Computed values

CsRb2I6Br in Cm by r2SCAN+rVV10 => density 4.33 g/cm^3, energy relative to competing phases 62 meV atom⁻¹, cohesion energy 2.34 eV per atom
orthorhombic GeS2 in Fdd2 by r2SCAN+rVV10 => frequency of the softest optical mode at the Brillouin-zone center 37 cm-1, maximum vibrational wavenumber 442 cm-1
MoCrB in Fmmm, wavelength: 250, thickness: 10 by PBEsol => CIE 1976 colour parameter b* 1, chroma C* 2, solar absorptivity of a planar surface 38 %, visible light transmission (VLT) at 10 nm film thickness 16 %, hyperbolic window width ΔE 0.00 eV, 250 nm reflectivity contrast between light polarizations 4 points
ReO2F2 in P4/mmm by r2SCAN+rVV10 (remark: the magnetic order is undecided) => magnetic moment per atom 0.14 μB per atom
Si15N19 in C2/m by r2SCAN => electron density-of-states effective mass 1.87 m₀, effective electron mass mn* in the direction of lowest mass 0.85 m₀, interband spacing to the next-higher band at the electron band edge 0.25 eV, valence-band DOS effective mass 2.15 m₀, mh* along the lightest direction 0.44 m₀, splitting between the top two valence bands at the VBM 0.71 eV
LaPd2Ga3 in P6/mmm by r2SCAN+rVV10 => density 8.57 g/cm^3, energy relative to competing phases 18 meV atom⁻¹, cohesion energy 4.50 eV per atom, density of states at the Fermi energy 0.38 per eV per atom
VO4Cl in P1, no spin by r2SCAN+rVV10 => density 3.17 g/cm^3, cohesion energy 4.28 eV per atom
InMg2Li2 in R3m, pH: 7 by a Pourbaix diagram (r2SCAN, with tabulated energies of ions and oxides) => energy above the Pourbaix hull at pH = 7 and E = 0 V 2.82 eV per atom, dissolved plus gaseous atom fraction on an O- and H-free basis (pH = 7, E = 0 V) 80 %, Pilling–Bedworth ratio for the O-containing solids formed at pH 7 and 0 V 0.6
SrBaO2 in R-3m by r2SCAN => conduction-band effective mass 0.53 m₀
SnBaLi12 in Fm-3c by r2SCAN => cell volume per atom 24.7 Å^3/atom
trifluoroamine oxide in R3m by HSE06 => theoretical E_gap 7.87 eV
Al2Pt2Y in I4/mmm by r2SCAN => hyperbolic window width ΔE 0.00 eV, chroma C* 20, CIELAB lightness 85, CIELAB a* -2, CIE 1976 colour parameter b* 20, minimum plasma frequency over polarization directions 5.18 eV
Be3Pd in I4/mmm by r2SCAN => density 5.60 g/cm^3, energy relative to competing phases 72 meV atom⁻¹, density of states at the Fermi energy 0.21 per eV per atom
NiYGe2 in Immm by r2SCAN => E_form -0.73 eV per atom
Ba3SbF4 in P4/mmm by r2SCAN+rVV10, from the Fermi surface => directionally averaged Drude plasma energy 2.93 eV
L21 SnMnNi2 by r2SCAN => density 8.86 g/cm^3, energy relative to competing phases 10 meV atom⁻¹, cohesion energy 4.19 eV per atom, density of states at the Fermi energy 0.50 per eV per atom
AlAuCd2Te4 in I-42m by r2SCAN+rVV10 => conduction-band effective mass 0.09 m₀
Rb2NO2Cl in Pmn2_1 by HSE06+D3 => theoretical minimum direct energy gap 4.71 eV, density 2.75 g/cm^3, energy relative to competing phases 10 meV atom⁻¹
AgCdF3 in R3c by r2SCAN => Fröhlich αe 3.64, large electron polaron binding energy 123.1 meV, mean LO-phonon energy ELO 32 meV, clamped-ion dielectric constant ε∞ for polaron modeling 2.82, zero-frequency permittivity ε(0) used in polaron modelling 10.7
In2Si2Te3Se3 in R3 by HSE06 => theoretical minimum direct energy gap 0.87 eV
TlGeIBr2 in Cm by optB86b-vdW => density 5.21 g/cm^3, energy relative to competing phases 57 meV atom⁻¹
willemite-II trisilicon tetranitride by PBEsol => density 3.46 g/cm^3 [measured: Si3N4 (β, P63/m): density 3.2 g/cm³ (whisker)]
Ga4SeS3 in R3m by r2SCAN+rVV10 => cell volume per atom 22.4 Å^3/atom
potassium isocyanate in Ima2 by r2SCAN => magnetic moment per atom 0.00 μB per atom